First-principles data

Q: What does PET-OMat-S (machine-learned potential) give for Sc2InGaN4 in P21/m?
A: The volume is 12 A^3/atom.

Q: What does PBEsol give for WMoCo₆ intermetallic in No. 187?
A: The volume is 11 A^3/atom.

Task: estimate the r2SCAN result for cobalt monogermanide (CoGe) in No. 221.
Answer: volume 12 A^3/atom

Task: estimate the PBE result for BaGe₂O₆Sr in No. 123.
Answer: volume 12 A^3/atom

Task: estimate the LDA result for strontium zirconium titanium oxide (Sr₃ZrTi₂O₉) in No. 65 (-1.5% biaxial strain parallel to (001)).
Answer: volume 12 A^3/atom

Q: What does PBE give for WAl intermetallic in No. 123?
A: The volume is 16 A^3/atom.

Q: What does r2SCAN give for K3Sb in P63/mmc?
A: The volume is 43 A^3/atom.
As measured, K3Sb (P63/mmc) has a volume of 42.02 Å³/atom (diffraction).

Q: What does PBEsol give for BaHfNi₄Al₆ intermetallic in No. 191 (+2.4% biaxial strain parallel to (0001))?
A: The volume is 16 A^3/atom.

Q: What does r2SCAN give for RbYS2 in R-3m (+2% biaxial strain in the (11-20) plane)?
A: The volume is 28 A^3/atom.
As measured, unstrained RbYS2 (R-3m) has a volume of 26.95 Å³/atom (302 K, diffraction).

Task: estimate the PET-OMat-S (machine-learned potential) result for ruthenium nickel silicide (RuNiSi₄) in No. 123.
Answer: volume 14 A^3/atom

Q: What does r2SCAN give for Mg2Zn2S3Se in P1 (Cm order with 58% unlike pairs)?
A: The volume is 22 A^3/atom.

Task: estimate the MEAM (force field) result for B2 MnNi in Pm-3m (remark: not the ground state).
Answer: volume 12 A^3/atom
When it is measured, the volume is 13.23 Å³/atom (diffraction).

Task: estimate the PET-MAD-S 1.6 (machine-learned potential) result for BiCa₄OP in No. 107 (+1% biaxial strain parallel to (100)).
Answer: volume 25 A^3/atom

Q: What does r2SCAN give for titanium niobium nitride (Ti₃NbN₄) in No. 221?
A: The volume is 10 A^3/atom.

Q: What does rigid-ion Morse (force field) give for SrAl2ZrO6 in Imm2?
A: The volume is 11 A^3/atom.

Task: estimate the MACE-MPA-0+D3(BJ) (machine-learned potential) result for copper(I) vanadate (Cu₃VO₄) in No. 121.
Answer: volume 12 A^3/atom

Task: estimate the PET-OMat-S (machine-learned potential) result for NbMnFe₄ intermetallic in No. 187 (+3% biaxial strain parallel to (0001)).
Answer: volume 13 A^3/atom

Task: estimate the GFN1-xTB (tight binding) result for Al₃As₂P in No. 156 (uniaxial strain ∥ [112̄0]: -2%).
Answer: volume 21 A^3/atom

Q: What does MACE-MPA-0 (machine-learned potential) give for BCIn₃Pt₃ in No. 38?
A: The volume is 22 A^3/atom.

Task: estimate the SevenNet-0 (machine-learned potential) result for WMoCuAl₅ intermetallic in No. 123.
Answer: volume 15 A^3/atom

Task: estimate the GFN1-xTB (tight binding) result for diamond-cubic Ge in Fd-3m.
Answer: volume 24 A^3/atom
Experiment gives it a volume of 22.64 Å³/atom (298 K, diffraction).

Q: What does PBE give for InGaN2 in Cm (-1.6% uniaxial strain along [100])?
A: The volume is 14 A^3/atom.

Task: estimate the PET-MAD-S 1.6 (machine-learned potential) result for copper lithium fluoride (CuLi₂F₃) in No. 139 (remark: doubtful: it relaxed to a cell whose proportions differ from the given one's by over 8%).
Answer: volume 10 A^3/atom

Q: What does r2SCAN give for AsBInP in No. 25?
A: The volume is 19 A^3/atom.